{"compound": "kieserite-type FeSO4·H2O", "method": "PBE0", "calculated electronic band gap [eV]": 5.2}
{"compound": "cesium tin(IV) iodide (Cs2SnI6)", "space_group": "Fm-3m, #225", "method": "BLYP", "ΔHf [eV atom⁻¹]": -0.9}
{"compound": "stibiocolumbite (NbSbO4)", "method": "revPBE+D3", "a-axis length [angstrom]": 5.574, "lattice parameter b [angstrom]": 4.911, "cell parameter along the c axis [angstrom]": 11.847, "expt.": "a = 5.557, b = 4.932, c = 11.795 Å (diffraction, on the paper's own axes)"}
{"compound": "PdSn2", "space_group": "I41/acd", "method": "r²SCAN, corrected for spin-orbit coupling", "ΔHf [eV atom⁻¹]": -0.3, "expt.": "formation enthalpy = -150 kJ/mol, or -0.518 eV per atom (at 300 K, by direct drop calorimetry)"}
{"compound": "CdNa2Ge2Se6", "space_group": "Cc, #9", "method": "LDA", "V/N [Å^3/atom]": 26, "expt.": "volume = 27.11 Å³/atom (296 K, diffraction)"}
{"compound": "SbAs", "space_group": "R3m", "method": "r²SCAN+D3", "a-axis length [angstrom]": 4.048, "cell parameter along the c axis [angstrom]": 10.853, "expt.": "a = 4.066, c = 10.889 Å (single crystal, 295 K, single-crystal X-ray diffraction)"}
{"compound": "full-Heusler InMnCu2", "method": "HSEsol", "μ_spin(Mn) [μB]": 4.27}
{"compound": "NaCl-type tin telluride", "system": "single point on the r2SCAN geometry", "method": "PBE0", "calculated direct band gap [eV]": 0.73, "expt.": "band gap = 0.18 eV (NaCl type, 300 K)"}
{"compound": "mixed-valence perovskite AuCsI3", "method": "BLYP", "a-axis length [angstrom]": 8.890, "cell parameter along the c axis [angstrom]": 13.151, "expt.": "a = 8.285, c = 12.085 Å (tetragonal distorted perovskite, single crystal, 298 K, single-crystal X-ray diffraction)"}
{"compound": "OsO4", "space_group": "C2/c", "method": "PBE+D3", "V/N [Å^3/atom]": 17, "expt.": "OsO4 (C2): volume = 16.43 Å³/atom (diffraction)"}
{"compound": "RbSb", "space_group": "P2_12_12_1, #19", "system": "geometry optimized at the r²SCAN+rVV10 level", "method": "G0W0 and the Wannier-Mott model, for the lowest exciton, which may be dark or indirect", "remark": "with the binding by the Wannier–Mott model", "calculated optical bandgap [eV]": 1.34, "expt.": "band gap = 0.88 eV"}
{"compound": "Ta2Ba3Se9", "space_group": "P2_1/c, #14", "method": "HSE06, corrected for spin-orbit coupling", "calculated direct band gap [eV]": 1.87, "expt.": "band gap = 1.6 eV (monoclinic Ba3TM2Se9 type, powder, 298 K, UV-vis diffuse reflectance)"}
{"compound": "GdCd4O(BO3)3", "space_group": "Cm", "system": "on the r2SCAN structure", "method": "HISS", "calculated electronic band gap [eV]": 4.7}
{"compound": "Heusler GaMnRu2", "method": "PBE0", "remark": "in its own antiferromagnetic order", "magnetic moment [μB per atom]": 0.0}
{"compound": "zirconium tungstate (ZrW2O8)", "space_group": "P2_13, #198", "method": "PBEsol", "C33 [GPa]": 150, "C44 [GPa]": 25.7, "C66 [GPa]": 25.7, "expt.": "C44 = 29.4 GPa (0 K, resonant ultrasound)"}
{"compound": "defect chalcopyrite zinc thiogallate", "method": "LAK", "a-axis length [angstrom]": 5.380, "cell parameter along the c axis [angstrom]": 10.518, "expt.": "a = 5.274, c = 10.44 Å (thiogallate)"}